Task: estimate the rev-vdW-DF2 result for germanium(IV) selenide (space group No. 43).
Answer: V/N 29.3 A^3/atom

Q: What does DFT (PBE) give for NiPdSi2 (space group No. 31) (in the PtPdSi2 lattice)?
A: The average nearest-neighbor distance ⟨d_NN⟩ is 2.420 Å and the mean bond length between the Ni site and its 10 nearest neighbours is 2.684 Å.

Q: What does DFT (PBE) give for Li2NiW2O8 (space group P-1) (-1% biaxial strain in the (010) plane)?
A: The a-axis lattice constant is 4.905 Å, the b is 5.644 Å, the lattice parameter c is 5.826 Å, the density ρ is 6.941 g/cm3, the average nearest-neighbor distance ⟨d_NN⟩ is 1.888 Å and the min. W–1NN distance is 1.791 Å.
When Li2NiW2O8 (triclinic, P-1) is measured, a = 4.904, b = 5.597, c = 5.836 Å (300 K, powder XRD refinement, on the paper's own axes).

Q: What does PBE+rVV10L give for HfSc (space group No. 65)?
A: The V/N is 22.9 A^3/atom.

Q: What does WC give for a 2D form of FeNiBr4?
A: The calculated bandgap energy is 0.00 eV.

Task: estimate the SevenNet-l3i5 (machine-learned potential) result for Hf4AlN3 (space group No. 194).
Answer: bulk elastic modulus 175 GPa

Q: What does DFT (PBEsol) give for α-LiH2N (space group No. 82)?
A: The V/N is 7.6 A^3/atom.
In experiments on it, the volume is 8.13 Å³/atom (diffraction).

Task: estimate the DFT (PBE) result for Mo3CrN4 (space group No. 10).
Answer: mean bond length between the Cr site and its 6 nearest neighbours 2.099 Å

Task: estimate the HSE06@PBE result for LiBaBi (space group P-62m) (-1% uniaxial strain along [0001]).
Answer: calculated bandgap energy 0.98 eV

Task: estimate the PET-MAD-S 1.6 (machine-learned potential) result for NbW2Mo3 (space group No. 12).
Answer: E_f -0.03 eV per atom

Task: estimate the DFT (PBE) result for RhCu (space group No. 187).
Answer: V/N 13.3 A^3/atom

Task: estimate the PET-MAD-S 1.6 (machine-learned potential) result for ordered In0.25Ga0.75Sb (space group No. 6) (uniaxial strain ε = -3% along [001]).
Answer: strain energy per atom 6.701 meV atom⁻¹ and uniaxial stress (tension positive) -2.294 GPa

Task: estimate the PBE+D3(BJ) result for WMoSe4 (space group P-6m2) (+1.5% biaxial strain in the (0001) plane, other dimensions held).
Answer: electron band mass 0.56 m_e

Task: estimate the DFT (r2SCAN) result for Ca3TaO4 (space group Pm-3m) (remark: doubtful).
Answer: DOS within ~0.4 eV of E_F 0.355 states/eV per atom

Q: What does DFT-LDA give for VHfZrNbO8 (space group I-4) (at 6 GPa)?
A: The maximum atom-resolved spin moment is 1.564 Bohr magnetons.

Q: What does r²SCAN+rVV10 give for MnFeCoNi (space group No. 25) (ε_biax = -1.6% in the (001) plane)?
A: The calculated bandgap energy is 0.00 eV.

Q: What does DFT (PBEsol) give for cubic sodium tetraselenoantimonate (space group No. 217) (remark: doubtful)?
A: The mean electronic dielectric constant ε_∞ is 6.158 and the zero-frequency electronic refractive index (directional average) is 2.482.

Q: What does DFT (PBE) give for Co2CuNi (space group No. 65)?
A: The V/N is 11.2 A^3/atom.

Task: estimate the DFT (r2SCAN) result for Zn4S3Se (space group P3m1).
Answer: E_f -0.95 eV per atom

Q: What does PET-OMat-S (machine-learned potential) give for RhCo4Ni (space group No. 8) (ε_biax = +2% in the (001) plane)?
A: The strain energy per atom is 7.814 meV atom⁻¹ and the half-trace of the in-plane stress tensor (compression negative) is 5.184 GPa.

Task: estimate the DFT (PBE) result for LiCdPO4 (space group No. 82).
Answer: bulk elastic modulus 58 GPa

Task: estimate the DFT (PBE) result for YHfCoNi (space group No. 26).
Answer: density ρ 8.986 g/cm3, average nearest-neighbor distance ⟨d_NN⟩ 2.615 Å, a-axis lattice constant 4.233 Å, b 5.136 Å, lattice parameter c 6.546 Å and mean bond length between the Hf site and its 7 nearest neighbours 2.757 Å

Q: What does DFT (r2SCAN) give for In3Te2S (space group No. 164) (ε_biax = -1.5% in the (0001) plane)?
A: The strain perpendicular to the (0001) plane is 1.885 %.

Task: estimate the DFT (PBE) result for a sheet of LiBiCl4 (+0.75% biaxial strain in its plane) (remark: doubtful: the result may have an error that comes from the set-up or the analysis).
Answer: distance from chlorine to the furthest atom in its first coordination sphere 2.789 Å